First-principles data

BEEF-vdW run on AgCu2InS4 (space group I-42m), on the lattice of AgCu2GaS4 finished: DOS within ~0.2 eV of EF = 0.688 states/eV per atom
DFT-PBEsol run on kesterite-type Cu2ZnSnS4, -2.4% biaxial strain in the (001) plane finished: strain energy per atom = 6.278 meV atom⁻¹, mean in-plane stress σ∥ (positive = tensile) = -2.192 GPa
SevenNet-l3i5 (machine-learned potential) run on BeMg3Te4 (space group P-43m) finished: heat of formation = -0.73 eV atom⁻¹
r2SCAN+SOC run on BaAu3Ga (space group I4mm) finished: DOS within ~0.2 eV of EF = 0.452 states/eV per atom
LMBJ run on CsHS (space group R3m) finished: calculated electronic band gap = 5.26 eV
evGW0@PBEsol run on cubic KZnF3, +3% biaxial strain in the (001) plane, other dimensions held finished: calculated minimum direct band gap = 9.312 eV
DFT (r2SCAN) run on In2S2Se (space group I4_1md) finished: max. Γ phonon freq. (computed cell) = 347.9 1/cm
HSE06+BSE run on LuTiSbO6 (space group P312), on the lattice of LuHfSbO6 (remark: doubtful) finished: binding energy E_bind of the lowest momentum-direct exciton = 0.802 eV, spectral position of the lowest-energy bright exciton = 3.332 eV, real part of the complex refractive index at 589 nm with excitonic effects = 2.213
PET-OMat-S (machine-learned potential) run on Y2Ni2Ga (space group Immm), +1.5% biaxial strain in the (001) plane finished: V/N = 18.8 Å3/atom
PBE0 run on In2O3 (space group C2/m), +3% uniaxial strain along [100] finished: calculated minimum direct band gap = 2.977 eV, strain energy per atom = -0.918 meV atom⁻¹, uniaxial stress σ (positive in tension) = -0.534 GPa [experimental value: unstrained In2O3 (Ia-3): band gap = 2.7 eV]
PET-OMAD-S (machine-learned potential) run on TaRe2MoP4 (space group P3m1) (remark: without LO-TO splitting) finished: highest optical phonon frequency at Γ = 427 1/cm
hybrid DFT (HSE06) run on Li2Cd2PSb (space group R3m) finished: heat of formation = -0.48 eV atom⁻¹
mBEEF run on 2H-SiC (space group P63mc) finished: V/N = 10.2 Å3/atom [experimental value: volume = 10.34 Å³/atom (diffraction)]
DFT (r2SCAN) run on wurtzite InP (space group P6_3mc), -4.5% biaxial strain in the (10-10) plane, other dimensions held finished: strain energy per atom = 58.22 meV atom⁻¹, mean in-plane stress σ∥ (positive = tensile) = -8.811 GPa
PET-OMat-S (machine-learned potential) run on Li2MgBr4 (space group Cmmm) finished: heat of formation = -1.65 eV atom⁻¹
hybrid DFT (HSE06) run on RbMg4Bi3 (space group P4/mmm) finished: calculated minimum direct band gap = 1.075 eV, harmonic average of the effective mass of holes over crystal directions = 0.442 m₀
Stillinger-Weber (force field) run on Cd4HgS3Se2 (space group Imm2) finished: V/N = 26.0 Å3/atom
hybrid DFT (HSE06) run on AuCuGa4 (space group P4/mmm) finished: calculated electronic band gap = 0.00 eV
DFT (r2SCAN) run on Rb2ZnSnTe4 (space group I-42m) (remark: without LO-TO splitting) finished: highest optical phonon frequency at Γ = 200 1/cm
DFT (LDA) run on chalcopyrite CuBSe2, -4.5% biaxial strain in the (100) plane finished: calculated minimum direct band gap = 1.027 eV
hybrid DFT (HSE06) run on Te (space group P3_121), -0.5% uniaxial strain along [0001] finished: V/N = 36.6 Å3/atom [experimental value: unstrained Te (P3121): volume = 33.94 Å³/atom (diffraction)]
r2SCAN-L run on SrAgIrGe2 (space group I-4m2) finished: DOS within ~0.2 eV of EF = 0.546 states/eV per atom
DFT (LDA) run on PdIn2 (space group R-3m), on the lattice of AgIn2 finished: calculated electronic band gap = 0.00 eV
SevenNet-0+D3(BJ) (machine-learned potential) run on LiZrRuAs (space group F-43m) finished: heat of formation = -0.50 eV atom⁻¹